Calculated properties

Compound, Symmetry, System, observed, Method, Result
MnMo2O4, Fd-3m, -, -, r2SCAN+U, ΔHf -2.0 eV per atom
Cs3SiH3I2, P3m1, -, -, DFT (r2SCAN), bulk elastic modulus 12 GPa
MoMn, Pm-3m, (210) slab, -, DFT (r2SCAN), surface energy σ 2.4 J m⁻²
SiO2, R-3m, treated as non-magnetic, SiO2 (P3221): volume 12.56 Å³/atom (diffraction), r2SCAN+rVV10, cell volume per atom 14 A^3/atom